| crystal | symmetry | case | method | remark | result | measured |
|---|---|---|---|---|---|---|
| Hf3Zr3SiC2N3 | Cm | +0.8% biaxial strain in the (001) plane | GGA-PBEsol | - | DOS within ~0.4 eV of E_F 0.281 states/eV per atom; energy relative to the unstrained structure 2.049 meV/atom; ⟨σ_∥⟩ (tension positive) 3.256 GPa | - |
| AlN | P63/mmc, hexagonal | - | rev-vdW-DF2 | - | theoretical density 2.202 g/cm3; average nearest-neighbor distance 1.804 Å; a 3.125 Å; c-axis lattice parameter 7.313 Å; average distance from the Al site to its 3 nearest neighbors 1.804 Å | AlN (graphite-like (g-AlN), P63/mmc): a = 3.08 Å (film, few-monolayer epitaxial layer on nitrided Si(111)); AlN (hexagonal, P63mc): density 3.26 g/cm³ (theoretical) |
| HfZrCN | P21/m, monoclinic | - | MACE-MPA-0 (machine-learned potential) | - | shear modulus (VRH average) 175.6 GPa; isotropic Young's modulus in the Voigt–Reuss–Hill (VRH) scheme 431.0 GPa | - |
| ZB GaAs | - | - | MACE-MPA-0 (machine-learned potential) | - | shear modulus (VRH average) 33.21 GPa; isotropic Young's modulus in the Voigt–Reuss–Hill (VRH) scheme 85.07 GPa; stiffness matrix element C11 91.99 GPa; stiffness matrix element C12 50.91 GPa; stiffness matrix element C44 45.84 GPa; Poisson's ratio (Voigt–Reuss–Hill average) 0.281 | shear modulus 46.6 GPa, Young's modulus 119 GPa (single crystal), C11 118.8 GPa (single crystal, 293 K, ultrasonic), C12 53.8 GPa (cubic, single crystal), C44 59.4 GPa (zinc blende), Poisson's ratio 0.24 |
| cubic Rb3Bi | Fm-3m | - | HSE06+D3(BJ) | - | calculated minimum vertical band gap 0.662 eV | - |
| NaBiZr2O6 | Fm-3m, cubic | - | SCAN | - | electron effective mass m* 0.26 m0 | - |
| Ag3NO4 | P-43n, cubic | - | HSEsol | - | calculated minimum vertical band gap 1.504 eV | - |
| Pr2CuO4 | I4/mmm, tetragonal | under uniaxial strain of -3% in the [100] direction, other dimensions fixed | GGA-PBEsol | doubtful: the reference from which the result counts may be unsound | energy relative to the unstrained structure 9.877 meV/atom | - |